Computed values

Q: What does r²SCAN give for Sc3C2Cl in P-3m1?
A: The E_form is -1.24 eV atom⁻¹.

Task: estimate the vdW-DF-cx result for Zr2CSi in Pmmn (pressure: 3 GPa).
Answer: average DOS within approximately ±0.2 eV of the Fermi level 0.262 states/eV per atom

Q: What does r²SCAN give for Sr2ZrTiO6 in Pmm2 (remark: doubtful)?
A: The harmonic mean of the directional hole effective masses is 1.374 m_0.

Q: What does RPBE give for ordered ZnS0.5Te0.5 in R3m?
A: The mean atomic volume is 26.4 Å3/atom.

Q: What does PBE give for Hf3TaFe8 in P3m1?
A: The mean atomic volume is 13.8 Å3/atom.

Task: estimate the LDA result for rock-salt lithium chloride (+2% (001) biaxial strain, out-of-plane dimension fixed).
Answer: calculated electronic band gap 5.96 eV
Experiment gives unstrained LiCl (Fm-3m) a band gap of 9.4 eV.

Q: What does MACE-MPA-0 (machine-learned potential) give for SnPbO3 in Amm2 (remark: without LO-TO splitting)?
A: The highest phonon wavenumber at q = 0 (without LO–TO splitting) is 590 cm-1.

Q: What does LDA give for GeSi3O8 in C2 (+1% biaxial strain in the (100) plane)?
A: The lattice parameter a is 6.944 Å, the length of lattice vector b is 7.007 Å, the cell length c is 6.891 Å, the mass density is 2.821 g/cm^3, the mean nearest-neighbor separation is 1.623 Å and the shortest Si nearest-neighbour distance is 1.609 Å.

Q: What does PBEsol give for Co9PtNi2 in P4/mmm (biaxially strained by +4.5% in the (001) plane)?
A: The mean atomic volume is 11.1 Å3/atom.

Q: What does WC give for platinum silicide in P2_13?
A: The mean atomic volume is 14.9 Å3/atom.
As measured, PtSi (Pnma) has a volume of 14.79 Å³/atom (diffraction).

Task: estimate the PET-OMAD-S (machine-learned potential) result for ordered InSb0.75P0.25 in P-43m.
Answer: E_form -0.08 eV atom⁻¹

Q: What does PBE give for Sr2HfSnO6 in C2/m (+1% biaxial strain in the (001) plane)?
A: The longest Hf–X distance (X = first-shell neighbor) is 2.094 Å and the lattice strain perpendicular to the (001) planes is -0.707 %.

Q: What does PBE+D3(BJ) give for Al3B5N8 in Imm2?
A: The mean atomic volume is 10.4 Å3/atom.

Q: What does LDA give for Pb2FeCoO6 in Fm-3m (pressure: 8 GPa)?
A: The lattice parameter a is 7.416 Å, the mass density is 10.18 g/cm^3, the mean nearest-neighbor separation is 2.007 Å, the shortest O nearest-neighbour distance is 1.853 Å, the longest O–X distance (X = first-shell neighbor) is 1.855 Å and the relative volume variation is -3.677 %.

Task: estimate the SevenNet-l3i5 (machine-learned potential) result for Li2HfTa in Pmm2.
Answer: E_form 0.38 eV atom⁻¹

Task: estimate the PBEsol result for ordered Nb0.5Ta0.5Mo in Fm-3m.
Answer: elastic stiffness coefficient c44 73.71 GPa, ħω_p (directional average) 8.260 eV, product of resistivity and electron mean free path, averaged over directions 6.510 10⁻¹⁶ Ω m², Hill-averaged Poisson ratio 0.332, aggregate compressional wave velocity VP 5.540 km s⁻¹ and aggregate shear-wave velocity VS 2.778 km s⁻¹

Q: What does HSEsol give for Pb2ZrTiO6 in P4mm (-3% biaxial strain in the (100) plane)?
A: The calculated electronic band gap is 3.17 eV.

Q: What does GW (G0W0 from PBEsol) give for LiC in Immm (biaxially strained by -0.75% in the (100) plane)?
A: The calculated electronic band gap is 5.40 eV.

Q: What does PBE give for ordered Zr0.4Ti0.6N in I4/mmm (biaxially strained by -1.5% in the (001) plane)?
A: The average DOS within approximately ±0.2 eV of the Fermi level is 0.407 states/eV per atom, the ΔE vs. the undeformed cell is 9.351 meV/atom and the direction-averaged in-plane stress σip (positive for tension) is -9.978 GPa.

Task: estimate the PBEsol result for LiCuIn2Se4 in I-4.
Answer: electron effective mass m* 0.08 m_0

Task: estimate the LDA result for MoRuSe2Te2 in P2/m (pressure: 2 GPa).
Answer: average DOS within approximately ±0.2 eV of the Fermi level 0.449 states/eV per atom

Task: estimate the RPBE result for Mg2CdZnSe4 in P4mm.
Answer: lowest Γ-point phonon frequency excluding acoustic modes (imaginary reported as negative) -72.02 cm-1

Task: estimate the PBE result for Ba2TiPbO6 in P4/mmm.
Answer: average DOS within approximately ±0.2 eV of the Fermi level 0.031 states/eV per atom

Q: What does LDA give for 3C-SiC in F-43m (remark: doubtful: it includes the strain energy of another functional's geometry)?
A: The E_form is -0.25 eV atom⁻¹.
Experimentally, SiC (F-43m) has a formation enthalpy of -65.3 kJ/mol (β, cubic, 298 K).

Q: What does PBEsol give for ordered Mg0.5Cd0.5Te in P3m1?
A: The lowest Γ-point phonon frequency excluding acoustic modes (imaginary reported as negative) is 31.49 cm-1.

Task: estimate the PBEsol result for Ta3Ti3C4 in P3m1.
Answer: net magnetization 0.03 Bohr magnetons per atom

Task: estimate the SCAN result for ordered Ta0.5Nb0.5C in R-3m (remark: doubtful: it includes the strain energy of another functional's geometry).
Answer: E_form -0.65 eV atom⁻¹

Task: estimate the PBEsol result for zirconium germanate in P4/mmm.
Answer: mass density 6.250 g/cm^3, mean nearest-neighbor separation 2.122 Å, lattice parameter a 3.494 Å, cell length c 4.959 Å and avg. NN distance at the Ge site (8 neighbors) 2.111 Å

Q: What does rev-vdW-DF2 give for MoVS4 in P-6m2?
A: The E_form is -1.04 eV atom⁻¹.

Task: estimate the PET-OMat-S (machine-learned potential) result for InAuB2C2 in P-3m1 (remark: doubtful: it includes the strain energy of another functional's geometry).
Answer: E_form 0.43 eV atom⁻¹

Task: estimate the SevenNet-0+D3(BJ) (machine-learned potential) result for Sr2CaTeO6 in C2/m.
Answer: E_form -2.54 eV atom⁻¹

Task: estimate the SevenNet-l3i5 (machine-learned potential) result for ZrTaNb2N4 in Pmm2 (biaxially strained by +1.2% in the (001) plane).
Answer: ΔE vs. the undeformed cell 4.951 meV/atom and direction-averaged in-plane stress σip (positive for tension) 5.869 GPa